Measurements on unstrained RuO2 (P42/mnm) find a band gap of 0 eV (a metal, no gap). When rutile-type RuO2 (ε_biax = -3.6% in the (001) plane) is calculated with DFT (PBE), the theoretical bandgap is 0.00 eV.
We ran optB88-vdW on CoNiF4 [Cmmm] (+3.6% shear strain between [001] and [010]) and found that its theoretical bandgap is 0.00 eV.
When Al2SeS [P-6m2] (on the lattice of Ga2SeS) is calculated with HSE06@PBE, the theoretical bandgap is 1.72 eV.
When MoCrS4 [No. 187] (ε_biax = +1.2% in the (0001) plane) is calculated with PBE+D3(BJ) (remark: doubtful: the gap is so narrow that the bands may be crossed or inverted), the theoretical bandgap is 0.07 eV.
We ran DFT (r2SCAN) on HfZr2TiSi4 [No. 6] (-3% biaxial (001) strain at constant perpendicular cell length) and found that its theoretical bandgap is 0.00 eV.
Experiment gives unstrained Ta2O5 (phase not stated) a band gap of 4.0 eV. When Ta2O5 [No. 65] (uniaxial ε_[100] = +3%, ε⊥ = 0) is calculated with PW91, the theoretical bandgap is 1.96 eV.
When Y9Sc2InN12 [C2/m] is calculated with DFT (PBEsol), the theoretical bandgap is 0.43 eV.
When Mg2GeSiP4 [No. 82] (at p = 10 GPa) is calculated with PBE0@PBE, the theoretical bandgap is 1.47 eV.